Simulation summary

| Formula | Space group | System | Functional | Remark | Result | experiment |
|---|---|---|---|---|---|---|
| K2O3Se | P-3m1, no. 164 | - | DFT (r2SCAN) | - | conduction-band effective mass 1.29 m_e | - |
| C2Lu4SbSn | P-6m2, no. 187 | at the lattice parameters of Sc4SnC2Sb | hybrid DFT (HSE06) | - | calculated E_gap 0.00 eV | - |
| CdO2Zn | P4/mmm, no. 123 | - | DFT (r2SCAN) | - | density ρ 7.528 g/cm^3; mean NN distance 2.258 Å; Zn–neighbour distance averaged over the 6 closest atoms 2.262 Å; Cd–neighbour distance averaged over the 6 closest atoms 2.262 Å | - |
| HfZn4Zr | F-43m, no. 216 | - | hybrid DFT (HSE06) | - | density of states within about 0.2 eV of the Fermi energy 1.037 states/eV per atom | - |
| boron nitride | P-6m2, no. 187 | ε = +1.5% along [0001], all other strain components zero | SCAN+rVV10 | - | energy difference ΔE with respect to the unstrained lattice -0.243 meV atom⁻¹; axial stress under uniaxial loading (tensile positive) 0.474 GPa | - |
| Cl2FK | P4/mmm, no. 123 | - | hybrid DFT (HSE06) | - | calculated E_gap 3.75 eV | - |
| alpha-PbO2-type silica | - | - | LDA+U | - | calculated lowest direct bandgap 5.961 eV | SiO2 (P42/mnm): optical gap = 8.75 eV (single crystal, 290 K, optical absorption threshold) |
| cubic calcium stannate | - | - | rigid-ion Morse (force field) | - | cell volume per atom 12.9 Å³/atom | volume = 10.97 Å³/atom (diffraction) |
| nickel ditelluride | Pnnm, no. 58 | - | DFT (r2SCAN) | - | formation enthalpy -0.16 eV atom⁻¹ | NiTe2 (P-3m1): formation enthalpy = -21 kcal/mol (298 K) |
| CsCl-type InPd | - | under uniaxial strain of -1.6% in the [110] direction | hybrid DFT (HSE06) | - | lowest optical phonon frequency at Γ (imaginary shown as negative) 132.9 cm⁻¹ | - |
| Zn3N2 | P-3m1 | - | hybrid DFT (HSE06) | doubtful | calculated lowest direct bandgap 0.717 eV | Zn3N2 (Ia-3): optical gap = 1.28 eV (film, optical transmission) |
| C6GeSi5 | C222, no. 21 | - | DFT-LDA | - | formation enthalpy -0.17 eV atom⁻¹ | - |
| white tin (tin) | - | under uniaxial strain of -3% in the [110] direction | DFT (PBEsol) | - | density of states within about 0.2 eV of the Fermi energy 0.465 states/eV per atom; avg. Fermi velocity vF 12.85 10⁵ m/s; orientationally averaged unscreened plasma frequency 9.118 eV; ρ0λ averaged over transport directions 8.317 10⁻¹⁶ Ω m²; energy difference ΔE with respect to the unstrained lattice 4.896 meV atom⁻¹; axial stress under uniaxial loading (tensile positive) -2.121 GPa | - |
| BeHg4Se5 | I-4, no. 82 | -2% biaxial strain parallel to (001) | DFT (r2SCAN) | - | cell volume per atom 26.0 Å³/atom | - |
| Al4AsP2Sb | Amm2, no. 38 | - | DFT-LDA | - | calculated E_gap 0.47 eV | - |
| Hg2MgO4Zn | P-1, no. 2 | - | DFT (PBEsol) | - | formation enthalpy -1.19 eV atom⁻¹ | - |